DFT-PBE gives Li2GeTeO6 [R3] (+1% biaxial strain in the (0001) plane) an electron effective mass of 0.56 electron masses.

vdW-DF-cx predicts that zinc-blende SnGe has a bulk modulus of 52 GPa.

DFT-PBE predicts that TaC [P63/mmc] (starting prototype: wurtzite) has a density of states within about 0.2 eV of the Fermi level of 0.433 states/eV per atom.

DFT-PBE predicts that R-Nb2O5 (uniaxially strained by +1% along [010]) has a volume of 14 Å³ per atom. When unstrained Nb2O5 (C2/m) is measured, the volume is 14.64 Å³/atom (diffraction).

DFT-PBEsol predicts that MgZn4O5 [P3m1] (ordering with P3m1 symmetry, 10% of pairs unlike) has an energy relative to the P3m1 order with 20% unlike pairs of 1.490 meV/atom.

DFT-r2SCAN gives HfNbN2 [P4/mmm] a volume of 11 Å³ per atom.

DFT-PBE predicts that tetragonal PbTiO3 [P4mm] (uniaxially strained by +3% along [100]) has a lattice constant c of 4.669 Å, a density of 7.148 g/cm³, a mean distance to the nearest neighbour of 1.993 Å, a shortest distance from O to its first shell of neighbours of 1.738 Å, a longest distance from O to its first shell of neighbours of 2.034 Å and a mean transverse strain of -1.460 %. As measured, unstrained PbTiO3 (tetragonal perovskite, P4mm) has a = 3.902, c = 4.156 Å (single crystal, 298 K, neutron diffraction) and a density of 7.97 g/cm³.

DFT (LDA) predicts that CdSnO2 [P4mm] has a formation energy of -1.3 eV per atom.

MACE-MPA-0 (machine-learned potential) predicts that Hf3NbN4 [P4/mmm] has a formation energy of -1.6 eV per atom.

EAM (force field) predicts that TiCuW2 [R3m] (remark: without LO-TO splitting) has a highest zone-center phonon of 241 cm⁻¹.

SevenNet-l3i5 (machine-learned potential) predicts that Ba2CoTaO6 [P4/mmm] has a lowest optical phonon at the zone centre (negative if imaginary) of -75.25 cm⁻¹.

PBE+U gives Ni3TeO6 [R3] a volume of 11 Å³ per atom. Measurements on it find a volume of 10.34 Å³/atom (diffraction).

PET-MAD-S 1.6 (machine-learned potential) predicts that B3AlN3As [P3m1] has a volume of 9 Å³ per atom.

Tersoff (force field) predicts that Ge9Si [R3m] (remark: without LO-TO splitting) has a highest zone-center phonon of 424 cm⁻¹.

PBE+U gives Cu2CoO2F [P-3m1] a lattice constant a of 3.051 Å and a lattice constant c of 15.56 Å.

mBJ predicts that Mg3CdZn4O8 [Pm] has an electron effective mass of 0.39 electron masses.

PET-MAD-S 1.6+D3(BJ) (machine-learned potential) gives Ga8Se7S [P3m1] a shear modulus (Hill average) of 20.46 GPa, a Young's modulus (Hill average) of 51.30 GPa, an elastic constant C11 of 101.8 GPa, an elastic constant C12 of 27.66 GPa, an elastic constant C13 of 10.92 GPa and an elastic constant C33 of 43.05 GPa.

MACE-MPA-0 (machine-learned potential) gives NiCo2Ge [Fm-3m] a formation energy of -0.1 eV per atom.

DFT-r2SCAN gives Pt8Ge3Si [Pmm2] a density of 16.01 g/cm³, a mean distance to the nearest neighbour of 2.441 Å, a lattice constant a of 4.323 Å, a lattice constant b of 6.286 Å, a lattice constant c of 6.895 Å and a mean distance from the Pt site to its first shell of neighbours of 2.859 Å.

DFT-PBEsol predicts that Ge6SSe2Te3 [C2/m] (remark: doubtful: the gap is so narrow that the bands may be inverted) has an electron effective mass of 0.10 electron masses.

DFT-PBE predicts that WTiSe4 [P-6m2] has a computed band gap of 0.0 eV.

PW91 predicts that VWO5 [Amm2] has a density of states within about 0.2 eV of the Fermi level of 0.339 states/eV per atom, a spin polarisation near the Fermi level of 73.55 % and a largest spin moment on one atom of 0.737 μB.

DFT-PBEsol gives zinc-blende ZnS (uniaxially strained by -1% along [111]) a lowest optical phonon at the zone centre (negative if imaginary) of 282.2 cm⁻¹, a mean electronic relative permittivity of 6.064, a long-wavelength refractive index (mean over directions) of 2.462 and a birefringence (extraordinary less ordinary index) of -0.014. When unstrained ZnS (F-43m) is measured, the electronic permittivity is 5.13. When unstrained ZnS (sphalerite, F-43m) is measured, the refractive index is 2.37 (at 589 nm). When unstrained ZnS (wurtzite, P63mc) is measured, the size of the birefringence is 0.004 (single crystal, at 1400 nm).

DFT-PBEsol predicts that baddeleyite TiO2 has a computed smallest direct gap of 2.298 eV. Experimentally, TiO2 (anatase, I41/amd) has a smallest direct gap of 3.98 eV (experiment quoted from earlier work).